DFT results

[r2SCAN+rVV10] In2SnSe3 (P-3m1): average volume per atom = 25.5 Å3/atom
[r2SCANh] La4MgW8O27 (P-3c1): average volume per atom = 13.1 Å3/atom
[r2SCAN+U] CuBe4O5 (P4_2/mmc): average volume per atom = 7.6 Å3/atom
[DFT (r2SCAN)] Cd3Ga2Si2As2P2S4 (Pc): average volume per atom = 22.9 Å3/atom
[DFT (r2SCAN)] CaPb3Dy2Ta2O12 (Pc): average volume per atom = 14.3 Å3/atom
[DFT (r2SCAN)] SiO2 (C2/c): average volume per atom = 11.3 Å3/atom; vs measured: SiO2 (P3221): volume 12.56 Å³/atom (298 K, diffraction)
[r2SCAN+rVV10] Cs2GeCl2F2 (Fmm2): average volume per atom = 28.0 Å3/atom
[r2SCAN+U+rVV10] VF4 (P2_1/c): average volume per atom = 12.1 Å3/atom; vs measured: volume 12.83 Å³/atom (diffraction)
[DFT (r2SCAN)] ordered CdSe0.5S0.5 (P-4m2): average volume per atom = 27.1 Å3/atom
[DFT (r2SCAN)] LaPt (Cmcm): average volume per atom = 25.3 Å3/atom
[DFT (PBEsol)] TaMoN (P4/nmm): average volume per atom = 12.1 Å3/atom; vs measured: volume 12.34 Å³/atom (diffraction)
[r2SCAN+U] Cs4FeRuO6 (P-1): average volume per atom = 21.1 Å3/atom
[r2SCAN+U] MoO2F (I4/m): average volume per atom = 13.6 Å3/atom
[r2SCAN+rVV10] rhombohedral GeSe (R3m): average volume per atom = 23.0 Å3/atom; vs measured: GeSe (Pnma): volume 22.91 Å³/atom (diffraction)
[r2SCAN+rVV10] PbAs2Te4 (C2/c): average volume per atom = 32.3 Å3/atom
[DFT (r2SCAN)] NaCu3Hf2O6 (C2/m): average volume per atom = 13.5 Å3/atom
[DFT (r2SCAN)] Co4Cr2O9 (Pbcn): average volume per atom = 8.6 Å3/atom
[DFT (r2SCAN)] Sr6Mg23Zn (Fm-3m): average volume per atom = 27.9 Å3/atom
[DFT (r2SCAN)] Mo6OsGe (Pm-3): average volume per atom = 15.2 Å3/atom
[DFT (r2SCAN)] CdZn2As2 (I41/acd): average volume per atom = 22.0 Å3/atom
[HSE06+D3] Zn(NO2)F3 (P63/m): average volume per atom = 13.1 Å3/atom
[r2SCAN+rVV10] MnGe3Te4 (R3m): average volume per atom = 26.2 Å3/atom
[DFT (r2SCAN)] Sc5O4N (R-3m): average volume per atom = 11.1 Å3/atom
[DFT (r2SCAN)] TiMo8 (I4/mmm): average volume per atom = 15.6 Å3/atom